Simulation summary

## Ba$_2$H$_3$NO$_6$ (space group No. 189), Na$_{Ba}$, substitution level 1/4
HSE06 results
remark: doubtful: a reported test of magnetic order or of stability may not show what is said of it
calculated largest E$_g$ near the Fermi energy: 3.851 eV

## MoSeTe (space group No. 156), free-standing 2D crystal, 1L nanosheet
rVV10 results
calculated band-gap energy: 1.33 eV

## chalcopyrite MgSiN2 (space group I-42d), (110) surface, 11.4 Å film
GLLB-SC results
calculated band-gap energy: 5.49 eV
experiment: bulk MgSiN2 (wurtzite-type superstructure, orthorhombic, Pna21): band gap 5.6 eV (powder, X-ray absorption and emission spectroscopy)

## SnGe3S8 (space group I-42m)
PET-OMat-S+D3(BJ) (machine-learned potential) results
arithmetic mean of the Voigt and Reuss shear moduli: 17.04 GPa
VRH Young's modulus: 43.98 GPa
highest Γ-point phonon frequency of the simulation cell: 438.9 cm^-1
energy relative to the composition-weighted average of GeS$_2$ and SnS$_2$ in their P42/nmc forms: 5.889 meV per atom
Voigt-Reuss-Hill Poisson ratio ν$_{VRH}$: 0.291

## Mg$_5$ZnO$_6$ (space group No. 12), (100) slab, 19.2 Å slab
rigid-ion Morse (force field) results
specific surface energy: 1.10 J m⁻²

## Te-I, neutral F$_{i}$, 27-atom host supercell, chemical potentials taken from the elemental phases
PBE results
formation energy: -1.46 eV

## α-MoO3 (space group Pnma), sheet, 1 layer
optB88-vdW results
IP: 8.73 eV
experiment: MoO3 (Pnma): ionisation energy 9.5 eV

## Ti$_3$Co$_3$GeSi$_2$ (space group No. 189)
r2SCAN results
mean density of states in a window of roughly ±0.4 eV centred on E$_F$: 0.647 states/eV per atom

## TiNbRu$_2$ (space group No. 123), (110) slab, 6.5 Å slab
PBE results
remark: doubtful: it includes the strain energy of another functional's geometry
specific surface energy: 2.23 J m⁻²

## BaSrSi4 (space group I-4m2), neutral Sr vacancy, 30-atom cell, from the pure elements
vdW-DF2 results
remark: doubtful: it includes the strain energy of another functional's geometry
formation energy: 2.80 eV

## MnZnS$_2$ (space group No. 156), (11$\bar{2}$0) slab, 5.8 Å slab
LDA results
remark: not the ground state
maximum site-projected spin moment: 4.742 Bohr magnetons

## RuNiAl$_3$ (space group No. 107), (110) slab, 6.5 Å slab
PBEsol results
electron work function: 4.69 eV